With HSE06+D3, we obtain for GeSbSe [Pnna] a volume of 27.7 Å³ per atom. With r2SCAN, we obtain for Pd13Te3 [Fd-3m] a volume of 16.3 Å³ per atom. Experimentally, it has a volume of 15.88 Å³/atom (diffraction). Calculations on holmium aluminate (HoAlO3) [Pm-3m] with r2SCAN yield a volume of 9.9 Å³ per atom. When HoAlO3 (Pnma) is measured, the volume is 10.16 Å³/atom (diffraction). With r2SCAN, we obtain for rock-salt beryllium oxide a volume of 5.9 Å³ per atom. Measurements on BeO (P63mc) find a volume of 6.90 Å³/atom (diffraction).